{"compound": "tantalum niobium carbide TaNb₂C₃", "space_group": "P2/m, monoclinic", "system": "in the unit cell of TaNb₂N₃", "method": "DFT (PBE)", "calculated band gap [eV]": 0.00}
{"compound": "strontium calcium titanium oxide SrCaTiO₄", "space_group": "I4mm, tetragonal", "system": "-2% isotropic strain within the (001) plane", "method": "DFT (PBE)", "volume [Å³/atom]": 13.0}
{"compound": "lithium niobium oxide Li₄NbO₄", "space_group": "I4/m, tetragonal", "system": "at 4 gigapascals", "method": "DFT (PBEsol)", "lattice constant a [Å]": 7.516, "lattice constant c [Å]": 3.207, "density [g/cm³]": 3.386, "mean distance to the nearest neighbour [Å]": 1.886, "shortest distance from O to its first shell of neighbours [Å]": 1.881, "longest distance from O to its first shell of neighbours [Å]": 2.028}
{"compound": "Ge2BiSbTe5", "space_group": "Cm", "method": "MACE-MPA-0 (machine-learned potential)", "energy of formation [eV/atom]": -0.12}
{"compound": "Ga1 In3 Se2 Te2", "space_group": "P3m1, trigonal", "system": "+1.5% isotropic strain within the (0001) plane", "method": "hybrid DFT (HSE06)", "remark": "doubtful: the step to a band edge, which was taken from another method's bands, may not hold here", "calculated smallest direct gap [eV]": 0.528}
{"compound": "indium gallium aluminum phosphide InGaAlP₃", "space_group": "P3m1, trigonal", "system": "+2% biaxial (101̄0) strain at constant perpendicular cell length", "method": "HSE06@PBE", "calculated band gap [eV]": 1.77}
{"compound": "intermetallic Mn₂FeNi", "space_group": "P4/mmm, tetragonal", "system": "-2.25% biaxial (100) strain at constant perpendicular cell length", "method": "MACE-MPA-0 (machine-learned potential)", "energy relative to the unstrained cell [meV/atom]": 11.21, "mean in-plane stress, positive in tension [GPa]": -6.721}
{"compound": "hcp Ni", "space_group": "P63/mmc", "system": "-0.8% uniaxial strain along [1-100]", "method": "DFT (PBEsol)", "remark": "doubtful", "mean Fermi velocity [10⁵ m/s]": 1.991}
{"compound": "Mg7ZnO8", "space_group": "P2/m", "system": "+3% biaxial strain in the (010) plane", "method": "DFT (PBE)", "static permittivity": 15.3}
{"compound": "CeAg2Si2", "space_group": "I4/mmm", "observed": "volume 19.19 Å³/atom (diffraction)", "method": "PET-OMat-S (machine-learned potential)", "volume [Å³/atom]": 19.2}
{"compound": "ScNbO4", "space_group": "P-4m2", "method": "DFT (PBEsol)", "energy of formation [eV/atom]": -3.06}
{"compound": "scandium aluminum nitride ScAlN₂", "space_group": "Pna2₁, orthorhombic", "system": "-2.25% isotropic strain within the (100) plane", "method": "hybrid DFT (HSE06)", "calculated band gap [eV]": 3.42}
{"compound": "hafnium zirconium tin telluride HfZrSn₂Te₈", "system": "2D form", "method": "rSCAN", "density of states within about 0.2 eV of the Fermi level [states/eV per atom]": 0.269}
{"compound": "intermetallic LiNiAl₂", "space_group": "Fm3̄m, cubic", "method": "DFT (LDA)", "volume [Å³/atom]": 12.1}
{"compound": "Ge1 N4 O2 Pb1 Si2", "space_group": "P1, triclinic", "method": "MACE-MPA-0 (machine-learned potential)", "shear modulus (Hill average) [GPa]": 43.71, "Young's modulus (Hill average) [GPa]": 110.9, "Poisson's ratio (Hill average)": 0.269, "longitudinal speed of sound in a polycrystal [km/s]": 5.329, "transverse speed of sound in a polycrystal [km/s]": 2.997, "elastic Debye temperature [K]": 407.4}
{"compound": "intermetallic CoAuIn₄", "space_group": "R3̄m, rhombohedral", "system": "+1.2% isotropic strain within the (101̄0) plane", "method": "DFT (PBE)", "volume [Å³/atom]": 22.6}